First-principles data

formula & symmetry & case & method & remark & result & expt. \\
\hline
Cd4SSeTe2 & P3m1 & -0.75% biaxial strain in the (0001) plane & WC & - & calculated band gap Eg 0.0 eV & - \\
Mg2ZnO3 & I4/mmm & - & DFT-PBEsol & - & lowest zone-centre optic mode frequency (negative when imaginary) 159.9 1/cm; mean electronic dielectric constant ε∞ 3.840; zero-frequency electronic refractive index (directional average) 1.960; birefringence n∥ − n⊥ relative to the optic axis -0.027 & - \\
Zn2SSe & P3m1 & -1% uniaxial strain along [11-20] & SevenNet-0 (machine-learned potential) & - & strain energy 0.482 meV/atom; σ (uniaxial, tension positive) -0.704 GPa & - \\
MoTe2 & #205 & - & r2SCAN+rVV10 & doubtful: it includes the strain energy of another functional's geometry & E_form -0.1 eV/atom & MoTe2 (P21/m): formation enthalpy -84 kJ/mol (powder, 298.15 K, quoted from O'Hare and Hope) \\
ZrSiO4 & #125 & +1.5% shear strain between [100] and [001] & DFT-PBEsol & - & calculated minimum direct band gap 3.514 eV & - \\
MgAgP & #62 & +3% biaxial strain in the (001) plane & CHGNet 0.3.0+D3(BJ) (machine-learned potential) & - & cell volume per atom 17 Å^3/atom & - \\
In2GaAlN4 & #156 & -0.5% biaxial strain in the (0001) plane & DFT-PBEsol & - & a-axis length 3.318 angstrom; c lattice constant 10.96 angstrom; ρ_calc 6.075 g/cc; avg. NN distance rNN 1.990 angstrom; distance from indium to the closest atom in its first coordination shell 2.095 angstrom; maximum first-shell bond length around indium 2.172 angstrom & - \\
RuCoSi4 & #166 & - & SevenNet-l3i5 (machine-learned potential) & - & C44 62.73 GPa; Poisson's ratio from the Hill-averaged bulk and shear moduli 0.436; aggregate compressional wave velocity VP 5.832 km s⁻¹; polycrystalline transverse sound velocity 1.968 km s⁻¹; θD^el 278.0 K & - \\
Mn6PtNiN2 & #123 & +2.4% biaxial strain in the (001) plane, other dimensions held & DFT (LDA) & doubtful & strain energy 27.40 meV/atom & - \\
In2TeSe & - & two-dimensional structure, +2% uniaxial strain in its plane, at right angles to a shortest lattice vector & SevenNet-l3i5 (machine-learned potential) & without LO-TO splitting & highest-frequency Γ mode without LO–TO splitting 192 1/cm & - \\
Ba2ZrMnO6 & #123 & - & DFT-PBE & not the ground state & E_form -2.7 eV/atom & - \\
Ba2TiTaO6 & #123 & - & revTPSS & doubtful: it includes the strain energy of another functional's geometry & E_form -3.1 eV/atom & - \\
AlAs & - & - & DFT (LDA) & - & calculated minimum direct band gap 1.747 eV & smallest direct gap 3.13 eV \\
1T-PtSe2 & P-3m1 & - & r2SCAN+D3(BJ) & doubtful: it relaxed to a cell whose proportions differ from the given one's by over 8% & lowest zone-centre optic mode frequency (negative when imaginary) 177.1 1/cm & - \\
Sn3SSe2 & #71 & - & rev-vdW-DF2 & - & E_form -0.5 eV/atom & - \\
InP & - & +2.4% uniaxial strain along [001], other dimensions held & GFN1-xTB (tight binding) & - & lowest zone-centre optic mode frequency (negative when imaginary) 319.0 1/cm & - \\
HfTi3N2 & #31 & +2.4% biaxial strain in the (001) plane, other dimensions held & DFT-r2SCAN & - & electronic density of states near the Fermi level (within about 0.4 eV) 0.499 states/eV per atom; strain energy 21.24 meV/atom; mean in-plane stress σ∥ (positive = tensile) 10.54 GPa & - \\
MnPdAgIn & #216 & - & revPBE & without LO-TO splitting & highest-frequency Γ mode without LO–TO splitting 166 1/cm & - \\
TaReS2Te2 & #44 & +1.5% biaxial strain in the (010) plane & DFT-r2SCAN & - & cell volume per atom 23 Å^3/atom & - \\
Zr5CuSn3 & #193 & +3% uniaxial strain along [0001] & PET-OMat-S (machine-learned potential) & - & strain energy 8.551 meV/atom; σ (uniaxial, tension positive) 4.383 GPa & - \\
bcc Na & - & - & DFT-r2SCAN & - & cell volume per atom 39 Å^3/atom & volume 37.98 Å³/atom (78 K, diffraction) \\
CrMoO6 & #25 & on the lattice of WMoO6 & DFT-PBE & doubtful & calculated band gap Eg 0.0 eV & - \\
In2Sn & #225 & - & LDA (VWN) & - & calculated band gap Eg 0.0 eV & - \\
Ga4AlN5 & #119 & - & DFT-PBEsol & - & calculated band gap Eg 1.9 eV & Al0.2Ga0.8N (alloy, P63mc): optical gap 3.88 eV (film, 298 K, n-type, on sapphire, transmission cut-off near 320 nm, optical transmission) \\
MgZnO2 & Cm & -1% biaxial strain in the (100) plane & DFT-PBEsol & doubtful & hole effective mass (harmonic mean over directions) 1.033 m₀ & - \\
Ba2ZrTiO6 & #123 & - & SevenNet-l3i5 (machine-learned potential) & - & Hill shear modulus 92.43 GPa; E_VRH 231.3 GPa; C11 280.6 GPa; C12 95.63 GPa; C13 91.33 GPa; C33 278.3 GPa & - \\
VReS4 & - & two-dimensional structure, +1% biaxial strain in its plane & DFT-HSE06 & - & CBM depth below vacuum 4.6 eV & - \\
CaPbHf2O6 & P4/mmm & - & PW91 & doubtful & conduction-band effective mass 0.70 m₀ & - \\
NaBiO3 & #161 & - & DFT-PBE & - & E_form -1.1 eV/atom & - \\
SiSn & P-3m1 & - & MS2 & - & average band velocity magnitude at EF 4.731 10⁵ m/s & - \\
Y2Sc3N5 & #12 & - & DFT-PBE & - & a-axis length 10.97 angstrom; b 3.297 angstrom; c lattice constant 8.093 angstrom; ρ_calc 4.984 g/cc; avg. NN distance rNN 2.281 angstrom; β angle of the conventional unit cell 119.4 deg & - \\
LuYZrTa & #25 & - & optB88-vdW & - & E_form 0.2 eV/atom & - \\